When a 2D sheet of germanium(II) sulfide is calculated with revPBE, the theoretical smallest direct gap is 1.921 eV.

In experiments on unstrained TiO2 (brookite, Pbca), the band gap is 3.2 eV (direct). We ran hybrid DFT (HSE06) on brookite titania [No. 61] (+1.2% equibiaxial strain in (001)) and found that its theoretical smallest direct gap is 3.766 eV.

When SnSiO4 [Cmmm] (at 8 GPa) is calculated with hybrid DFT (HSE06), the theoretical smallest direct gap is 4.080 eV.

Experiment gives unstrained BaTiO3 (tetragonal, P4mm) a smallest direct gap of 3.05 eV (single crystal, 298 K, from k^2 extrapolation, optical absorption edge). We ran hybrid DFT (HSE06) on BaTiO3 [P4mm] (on the lattice of PbTiO3) and found that its theoretical smallest direct gap is 4.237 eV.

We ran DFT (r2SCAN) on TaNbSe5 [No. 25] and found that its theoretical smallest direct gap is 0.892 eV.

In the lab, YN (Fm-3m) shows a smallest direct gap of 1.45 eV (powder, optical absorption edge). We ran PBEsol+SOC on yttrium mononitride [No. 194] and found that its theoretical smallest direct gap is 0.892 eV.

When Mg4SSeTe2 [No. 6] (at 1.5 GPa) is calculated with DFT (PBEsol), the theoretical smallest direct gap is 2.030 eV.

When BaB2ZrO6 [No. 148] is calculated with HSE06@PBE, the theoretical smallest direct gap is 6.476 eV.